Task: estimate the HSE06 result for AlScN2 [P4/mmm].
Answer: calculated largest gap near EF 1.802 eV and calculated HOMO-LUMO gap 1.802 eV

Q: What does HSE06@PBE give for ZnBaOS [Cmcm]?
A: The calculated largest gap near EF is 3.497 eV and the calculated HOMO-LUMO gap is 3.497 eV.
When ZnBaOS (Cmcm) is measured, the band gap is 3.9 eV (powder, diffuse reflectance).

Q: What does PBE give for substitutional silicon on the phosphorus site (SiP) in SnBaP2O8 [C2/m] (25% Si)?
A: The calculated largest gap near EF is 3.533 eV and the calculated HOMO-LUMO gap is 0.000 eV.
Experiment gives undoped SnBaP2O8 (C2/m) an optical gap of 3.65 eV (UV absorption edge, UV-Vis absorption).

Q: What does revPBE+D3(BJ) give for As substituting for Sb in PbSb2O6-type CaSb2O6 [P-31m] (1 in 16)?
A: The calculated largest gap near EF is 2.945 eV and the calculated HOMO-LUMO gap is 2.945 eV.
Experimentally, undoped CaSb2O6 (layered structure, P-31m) has a band gap of 3.6 eV.

Q: What does HSE06+D3(BJ) give for a neutral nitrogen vacancy (VN) (next to 3 Al and 1 Ga) in AlGa2N3 [P63mc] (48-atom cell)?
A: The calculated largest gap near EF is 2.539 eV, the calculated HOMO-LUMO gap is 0.000 eV, the cell spin magnetic moment is 1 Bohr magnetons and the maximum site-projected spin moment is 0.029 Bohr magnetons.
Experimentally, AlGa2N3 (alloy, P63mc) has a band gap of 4.09 eV (film, photoluminescence peak).

Task: estimate the vdW-DF-cx result for substitutional hafnium on the tantalum site (HfTa) in NbTaNa2O6 [R3] (1 in 4).
Answer: calculated largest gap near EF 4.145 eV and calculated HOMO-LUMO gap 0.000 eV

Task: estimate the WC result for a neutral In vacancy (site 3 of 3) in ScInN2 [Pmm2] (24-atom cell).
Answer: calculated largest gap near EF 1.339 eV and calculated HOMO-LUMO gap 0.000 eV

Q: What does HSE06@PBE give for rutile HfO2 [P42/mnm]?
A: The calculated largest gap near EF is 5.788 eV and the calculated HOMO-LUMO gap is 5.788 eV.
In experiments on HfO2 (monoclinic, P21/c), the band gap is 5.7 eV.

Q: What does LDA give for a sheet of GeS2?
A: The calculated largest gap near EF is 1.411 eV and the calculated HOMO-LUMO gap is 1.411 eV.

Task: estimate the PBE0 result for neutral zinc on the tellurium site (ZnTe) in ZnTe [I-4m2] (under -1% of biaxial strain in the (001) plane, 32-atom cell).
Answer: calculated largest gap near EF 2.252 eV and calculated HOMO-LUMO gap 2.252 eV
Measurements on undoped ZnTe (F-43m) find a band gap of 2.39 eV (2 K).

Q: What does PBE give for a neutral Li interstitial in Hf3ZrO8 [Pmm2] (24-atom cell) (remark: doubtful)?
A: The calculated largest gap near EF is 4.090 eV.

Q: What does PBE give for a neutral gallium vacancy (VGa) in AlGaSb2 [R3m] (28-atom cell)?
A: The calculated largest gap near EF is 0.270 eV and the calculated HOMO-LUMO gap is 0.000 eV.